Calculations on TiP (P63/mmc) with RPBE yield a theoretical band gap of 0.00 eV. Calculations on InGa3Al2N6 (Cm) with PET-MAD-S 1.6 (machine-learned potential) yield an energy of formation of -0.86 eV per atom. Calculations on Ta5NbN3 (Cm) with MACE-MPA-0 (machine-learned potential) yield a volume of 13.6 Å³ per atom. Calculations on Be (beryllium) (P63/mmc) (under 8 GPa pressure) with GGA-PBEsol yield a lowest optical phonon at the zone centre (negative if imaginary) of 495.2 cm⁻¹. With PBEsol+U, we obtain for zinc blende magnesium sulfide (remark: without LO-TO splitting) a top optical phonon of 333 cm⁻¹. Experiment gives MgS (Fm-3m) a highest zone-centre phonon of 240 cm⁻¹ (infrared spectroscopy). Calculations on ordered Si0.5Ge0.5 (I-4m2) ((001) plane strained biaxially by -2.4%) with HSE06@PBE yield a theoretical band gap of 0.79 eV. Measurements on Si0.5Ge0.5 (alloy, amorphous) find an optical gap of 1.43 eV (film, hydrogenated a-Si,Ge:H, about 50 at.% Ge, magnetron sputtered, Tauc plot). With GGA-PBEsol, we obtain for a 2D form of InS (indium monosulfide) (uniaxially strained by -1.2% along a shortest lattice vector) an energy relative to the unstrained cell of 0.846 meV/atom and a uniaxial stress, positive in tension of -0.701 N/m. Calculations on ordered Cd0.25Zn0.75S (P-43m) with GGA-PBEsol yield an elastic constant C44 of 39.72 GPa. Calculations on In3Ga5N4As4 (P3m1) with PET-MAD-S 1.6 (machine-learned potential) (remark: without LO-TO splitting) yield a top optical phonon of 635 cm⁻¹. With GGA-PBE, we obtain for Mg2ZrO4 (Fd-3m) a hole mass (harmonic mean over directions) of 1.785 m_e, a shear modulus (Hill average) of 62.28 GPa, a Young's modulus (Hill average) of 163.0 GPa, an elastic constant C11 of 194.1 GPa and an elastic constant C12 of 116.1 GPa. With GGA-PBE, we obtain for Nb (Im-3m) a bulk modulus of 171 GPa. Measurements on it find a bulk modulus of 173.03 GPa (single crystal, from measured elastic constants). With GGA-PBE, we obtain for WSiO4 (Pnc2) a theoretical band gap of 0.00 eV. Calculations on NbMo3N4 (C2/m) with r²SCAN yield a density of states within about 0.4 eV of the Fermi level of 0.431 states/eV per atom. With PBEsol+D3(BJ), we obtain for CsMgF3 (cesium magnesium fluoride) (Pm-3m) a theoretical band gap of 6.82 eV. Calculations on MgZnSSe (P3m1) with rSCAN yield a volume of 22.7 Å³ per atom. With LDA, we obtain for ordered Cd0.25Hg0.75Se (P-43m) ((001) plane strained biaxially by -0.5%) an energy relative to the unstrained cell of 0.148 meV/atom and a mean in-plane stress, positive in tension of -0.186 GPa. With GGA-PBEsol, we obtain for ordered Au2Ge1.5Si1.5 (P-6m2) (using the Pt4Ge3Si3 cell parameters) a theoretical band gap of 0.00 eV. With PBE0@PBE, we obtain for In3P2As (Cc) a theoretical smallest direct gap of 1.603 eV. With rVV10, we obtain for NbSnTe4 (P3m1) a density of 6.370 g/cm³, a mean distance to the nearest neighbour of 2.933 Å, a lattice constant a of 3.967 Å, a lattice constant c of 13.81 Å and a mean distance from the Nb site to its 6 nearest neighbours of 2.887 Å. With SevenNet-l3i5 (machine-learned potential), we obtain for BaBiS2Br (I4mm) (remark: doubtful: it relaxed to a cell whose proportions differ from the given one's by over 8%) an energy of formation of -1.13 eV per atom. With rev-vdW-DF2, we obtain for ordered Sn0.75Ge0.25O (P21) ((010) plane strained biaxially by -2%) (remark: doubtful) a hole mass (harmonic mean over directions) of 1.122 m_e. Calculations on TaPtTe4 (P2/m) with PBE+D3(BJ) yield a density of states within about 0.2 eV of the Fermi level of 0.600 states/eV per atom. With GGA-PBEsol, we obtain for Co6HfSiGe5 (P6mm) an energy of formation of -0.43 eV per atom. Calculations on RbBr3 (rubidium tribromide) (I4/mmm) with GGA-PBE yield a volume of 36.4 Å³ per atom.